At the r²SCAN level, Pt2Al3 (P-3m1, no. 164) shows an electronic density of states near the Fermi level (within about 0.2 eV) of 0.164 states/eV per atom and a Tm of 1820 K. When it is measured, the melting point is 1800 K (thermal analysis).
According to RPBE, RuNbO4 (I-4m2, no. 119) has an electronic density of states near the Fermi level (within about 0.2 eV) of 0.511 states/eV per atom.
According to PBEsol, Ni3In2 (R-3m) (+3.6% shear strain between [11-20] and [1-100]) has an electronic density of states near the Fermi level (within about 0.2 eV) of 0.519 states/eV per atom.
According to SCAN, GeV2C2Sn (P3m1) has an electronic density of states near the Fermi level (within about 0.2 eV) of 0.745 states/eV per atom.